Computed values

orthorhombic Ba2Cr2O5 (Pbam) by PBE+U => volume per atom 15 A^3/atom
ferroelectric LiNbO3 (R3c), under 6 GPa by SevenNet-0+D3(BJ) (machine-learned potential) => volume per atom 10 A^3/atom [experimental value: LiNbO3 (R3c) at ambient pressure: volume = 10.55 Å³/atom (diffraction)]
orthorhombic GaB5N4P2 (Amm2), under 0.5 GPa by GFN1-xTB (tight binding) => volume per atom 12 A^3/atom
trigonal Cd6SeTe5 (P3m1) by DFT-PBEsol => volume per atom 33 A^3/atom
monoclinic AlBSb2 (C2/m) by DFT (LDA) => volume per atom 21 A^3/atom
cubic PbZrO3 (Pm-3m) by DFT (LDA) => volume per atom 14 A^3/atom [experimental value: PbZrO3 (Pbam): volume = 14.25 Å³/atom (300 K, diffraction)]
Te3SeO12 (P4/m), at 2.5 GPa by MACE-MPA-0 (machine-learned potential) => volume per atom 13 A^3/atom
cubic MgTaO3 (Pm-3m) by SCAN => volume per atom 12 A^3/atom
orthorhombic Pb3CdTe4 (Imma), biaxial ε∥ = -0.8%, (100) plane by GFN1-xTB (tight binding) => volume per atom 29 A^3/atom
AuCu3Sn4 (P2/m) by RPBE => volume per atom 21 A^3/atom
SnSiO4 (Pmma) by PET-OMAD-S (machine-learned potential) => volume per atom 22 A^3/atom
4H-SiC, initial space group P63mc by PET-OMAD-S+D3(BJ) (machine-learned potential) => volume per atom 10 A^3/atom [experimental value: SiC (R3m): volume = 10.33 Å³/atom (diffraction)]
tetragonal HgSn2ZnO4 (P4/nmm) by r²SCAN+D3(BJ) => volume per atom 15 A^3/atom
rhombohedral NaInO2 (R-3m) by PBE+D3(BJ) => volume per atom 16 A^3/atom
monoclinic Pt3Fe (C2/m) by DFT-PBEsol (remark: not the ground state) => volume per atom 14 A^3/atom [experimental value: Pt3Fe (Pm-3m): volume = 14.42 Å³/atom (diffraction)]
tetragonal SnPbSeTe (P4/mmm), ε_[001] = +1.5%, uniaxial by rev-vdW-DF2 => volume per atom 33 A^3/atom
InScO3 (R3c) by DFT (r2SCAN) => volume per atom 12 A^3/atom
tetragonal K2CdF2Cl2 (I4/mmm) by PET-MAD-S 1.6 (machine-learned potential) => volume per atom 26 A^3/atom
rhombohedral TlBiSe2 (R-3m), biaxial ε∥ = -2.4%, (0001) plane by PET-OMAD-S (machine-learned potential) => volume per atom 28 A^3/atom
rhombohedral YLu2ScO6 (R3), biaxial ε∥ = +0.5%, (11-20) plane by PET-OMat-S (machine-learned potential) => volume per atom 14 A^3/atom
Mg2Cd3O5 (Imm2) by MACE-MPA-0 (machine-learned potential) => volume per atom 15 A^3/atom
TiN, ε_[001] = +1%, uniaxial by rSCAN => volume per atom 10 A^3/atom [experimental value: unstrained TiN (Fm-3m): volume = 9.51 Å³/atom (diffraction)]
rhombohedral MgZnSn2O6 (R3) by DFT-PBE => volume per atom 12 A^3/atom
L12 Pd3Sn by revPBE => volume per atom 17 A^3/atom [experimental value: volume = 15.61 Å³/atom (diffraction)]